First-principles data

compound & space group & case & method & remark & result & measured \\
\hline
BaPt2 & Fd-3m & - & r²SCAN & - & theoretical E$_{gap}$ 0.00 eV & - \\
KBa4Cd2Al3Bi & P-6m2 & - & r²SCAN & - & ρ$_{calc}$ 4.92 g/cm^3; energy above the convex hull of competing phases 51 meV/atom; cohesive energy of the solid 2.65 eV atom⁻¹; DOS at E$_{F}$ 0.18 per eV per atom & - \\
LiRaF$_{3}$ & Pm-3m, #221 & - & an optimally tuned hybrid (PBE-based, with a spin-orbit correction) & - & theoretical E$_{g}$^dir − E$_{g}$ (optimally tuned hybrid) 0.00 eV & - \\
ICl & P2$_{1}$/c, #14 & - & r²SCAN+D4 & - & total magnetic moment per atom 0.00 μ_B/atom & - \\
KNb3S6 & P-3m1 & - & r²SCAN & the magnetic order is undecided & total magnetic moment per atom 0.05 μ_B/atom & - \\
CsInO2 & I-42d & - & r²SCAN & - & electronic dielectric constant 3.53; lowest zone-centre optical mode frequency 65 cm⁻¹; highest optical phonon frequency for q → 0 including the nonanalytic term 685 cm⁻¹ & - \\
KSn$_{2}$S$_{4}$ & C2/m, #12 & - & r²SCAN & - & ρ$_{calc}$ 3.50 g/cm^3; energy above the convex hull of competing phases 52 meV/atom; cohesive energy of the solid 3.45 eV atom⁻¹; DOS at E$_{F}$ 0.33 per eV per atom & - \\
Sn$_{2}$(BF$_{4}$)F$_{3}$ & C2/c, #15 & - & r²SCAN & - & mean atomic volume 15.9 Å³/atom & Sn2(BF4)F3 (P21/c): volume 16.80 Å³/atom (diffraction) \\
NaLiMnSe$_{2}$ & P3m1, #156 & - & r²SCAN & - & maximum local magnetic moment 4.24 μ_B; saturation magnetic polarisation J$_{s}$ 0.00 T; magnetic energy difference ΔE = E$_{other}$ − E$_{FM}$ (lowest-energy other order) -68 meV per magnetic atom & - \\
Li$_{2}$HgSnSe$_{4}$ & I-42m, #121 & - & r²SCAN & without LO-TO splitting & highest optical phonon frequency at Γ 350 cm⁻¹ & - \\
K$_{2}$SbAsSe$_{4}$ & C2, #5 & - & r²SCAN+rVV10 & - & formation energy from the elements -0.74 eV atom⁻¹ & - \\
Li2BeH4 & Pmn21 & no spin & r²SCAN & - & theoretical smallest valence-to-conduction band separation at the same k-point 5.41 eV & - \\